{"formula": "chalcopyrite CdGeAs2", "sg": "I-42d", "case": "Al substituting for Ge, 1 in 10", "xc": "r²SCAN", "lattice constant a [Å]": 5.976, "lattice constant c [Å]": 11.30, "mean distance from the doped site to its 4 nearest neighbours [Å]": 2.448, "change in volume per atom [%]": -0.089}
{"formula": "monoclinic Ga8Ru3Y3", "sg": "#12", "case": "Pt(Ru) defect (4-fold site), 1 out of 6", "xc": "r²SCAN", "lattice constant a [Å]": 13.15, "lattice constant b [Å]": 9.682, "lattice constant c [Å]": 4.168, "mean distance from the doped site to its 4 nearest neighbours [Å]": 2.597, "change in volume per atom [%]": -0.068}
{"formula": "orthorhombic AlMn3B4", "sg": "#47", "case": "C(B) defect (8-fold site), 1 out of 16", "xc": "GGA-PBEsol", "lattice constant a [Å]": 2.801, "lattice constant b [Å]": 2.894, "lattice constant c [Å]": 8.137, "mean distance from the doped site to its 2 nearest neighbours [Å]": 1.656, "change in volume per atom [%]": -0.079}
{"formula": "monoclinic SmTaO4 (samarium tantalate)", "sg": "#13", "case": "Ti(Ta) defect, 1 out of 4", "xc": "GGA-PBEsol", "lattice constant a [Å]": 5.137, "lattice constant b [Å]": 5.476, "lattice constant c [Å]": 5.334, "mean distance from the doped site to its 6 nearest neighbours [Å]": 2.006, "change in volume per atom [%]": -2.036}
{"formula": "Y3AlC", "sg": "Pm-3m", "case": "B substituting for C, 1 in 8", "xc": "r²SCAN", "lattice constant a [Å]": 4.904, "mean distance from the doped site to its 6 nearest neighbours [Å]": 2.487, "change in volume per atom [%]": 0.995}
{"formula": "kieserite-type H2CoSO5", "xc": "r²SCAN", "lattice constant a [Å]": 6.863, "lattice constant b [Å]": 7.663, "lattice constant c [Å]": 7.406, "β of the conventional cell [°]": 116.5, "experiment": "a = 6.97, b = 7.595, c = 7.632 Å (monoclinic kieserite type (alpha), single crystal, 293 K, C2/c setting, single-crystal XRD, on the paper's own axes)"}
{"formula": "monoclinic NiTa2Si2", "sg": "#12", "xc": "r²SCAN", "lattice constant a [Å]": 8.483, "lattice constant b [Å]": 5.015, "lattice constant c [Å]": 3.620, "density [g/cm³]": 11.37, "mean distance to the nearest neighbour [Å]": 2.407, "mean distance from Ta to its 15 nearest neighbours [Å]": 2.898}
{"formula": "trigonal Ga2InPAs2", "sg": "#156", "case": "Si(P) defect (site 2 of 2), 1 out of 8", "xc": "r²SCAN", "lattice constant a [Å]": 4.036, "lattice constant c [Å]": 20.22, "mean distance from the doped site to its 4 nearest neighbours [Å]": 2.411, "change in volume per atom [%]": 0.123}
{"formula": "Ga6AlSn", "sg": "P4/mmm", "xc": "GGA-PBEsol", "lattice constant a [Å]": 4.129, "lattice constant c [Å]": 8.790}
{"formula": "monoclinic Al4AgAu3Sr2", "sg": "#3", "xc": "r²SCAN", "lattice constant a [Å]": 6.336, "lattice constant b [Å]": 10.64, "lattice constant c [Å]": 10.01}
{"formula": "Ga3AlSb4", "sg": "Amm2", "case": "Sn substituting for Sb (next to 4 Ga), 1 in 16", "xc": "r²SCAN", "lattice constant a [Å]": 4.344, "lattice constant b [Å]": 8.708, "lattice constant c [Å]": 12.28, "mean distance from the doped site to its 4 nearest neighbours [Å]": 2.624, "change in volume per atom [%]": -0.007}
{"formula": "rhombohedral Al3MoSc2", "sg": "#166", "xc": "r²SCAN", "lattice constant a [Å]": 5.353, "lattice constant c [Å]": 13.09}
{"formula": "wurtzite cadmium telluride", "sg": "#186", "case": "Ga(Cd) defect, 1 out of 18", "xc": "r²SCAN", "lattice constant a [Å]": 4.632, "lattice constant c [Å]": 7.595, "mean distance from the doped site to its 4 nearest neighbours [Å]": 2.798, "change in volume per atom [%]": 0.019}
{"formula": "monoclinic ordered Sn0.3125Ge0.6875", "sg": "#8", "case": "Bi(Sn) defect (site 1 of 5), 1 out of 15", "xc": "r²SCAN", "lattice constant a [Å]": 7.308, "lattice constant b [Å]": 4.227, "lattice constant c [Å]": 27.94, "mean distance from the doped site to its 4 nearest neighbours [Å]": 2.869, "change in volume per atom [%]": 0.902}
{"formula": "orthorhombic ruthenium diboride", "case": "S(B) defect, 1 out of 16", "xc": "r²SCAN", "lattice constant a [Å]": 2.928, "lattice constant b [Å]": 4.711, "lattice constant c [Å]": 4.070, "mean distance from the doped site to its 3 nearest neighbours [Å]": 2.097, "change in volume per atom [%]": 4.191}
{"formula": "monoclinic Mg3S2Se", "sg": "#8", "xc": "HSE", "lattice constant a [Å]": 7.042, "lattice constant b [Å]": 12.20, "lattice constant c [Å]": 7.046, "density [g/cm³]": 2.512, "mean distance to the nearest neighbour [Å]": 2.467, "β of the conventional cell [°]": 109.4}
{"formula": "Hf6ZrNbN8", "sg": "P3m1", "xc": "r²SCAN", "lattice constant a [Å]": 3.119, "lattice constant c [Å]": 21.78}
{"formula": "CsRbLi4Sb2", "sg": "Pmm2", "xc": "r²SCAN", "lattice constant a [Å]": 4.804, "lattice constant b [Å]": 7.470, "lattice constant c [Å]": 6.905}
{"formula": "orthorhombic Cd3S2Se", "sg": "#43", "case": "Te(Se) defect, 1 out of 4", "xc": "r²SCAN", "lattice constant a [Å]": 8.480, "lattice constant b [Å]": 25.45, "lattice constant c [Å]": 11.98, "mean distance from the doped site to its 4 nearest neighbours [Å]": 2.793, "change in volume per atom [%]": 1.701}
{"formula": "rhombohedral MgCs4As2", "sg": "#166", "xc": "HSE", "lattice constant a [Å]": 6.394, "lattice constant c [Å]": 29.18, "density [g/cm³]": 3.403, "mean distance to the nearest neighbour [Å]": 3.176, "mean distance from As to its nearest neighbour [Å]": 2.460}
{"formula": "YLuF6", "sg": "Fm-3m", "xc": "GGA-PBEsol", "lattice constant a [Å]": 8.585}
{"formula": "trigonal Zn4Hg2S3Se3", "sg": "#156", "case": "Bi(Hg) defect (site 2 of 2), 1 out of 8", "xc": "r²SCAN", "lattice constant a [Å]": 4.023, "lattice constant c [Å]": 20.20, "mean distance from the doped site to its 4 nearest neighbours [Å]": 2.736, "change in volume per atom [%]": 1.669}
{"formula": "rhombohedral Ni4BaO8", "sg": "#166", "case": "Bi(Ni) defect (site 1 of 2), x_Bi = 25%", "xc": "r²SCAN", "lattice constant a [Å]": 5.982, "lattice constant c [Å]": 19.08, "mean distance from the doped site to its 6 nearest neighbours [Å]": 2.098, "change in volume per atom [%]": 11.64}
{"formula": "orthorhombic InRh3Mg2", "sg": "#65", "xc": "r²SCAN", "lattice constant a [Å]": 4.417, "lattice constant b [Å]": 13.25, "lattice constant c [Å]": 3.145, "density [g/cm³]": 8.521, "mean distance to the nearest neighbour [Å]": 2.692, "shortest distance between two atoms [Å]": 2.682}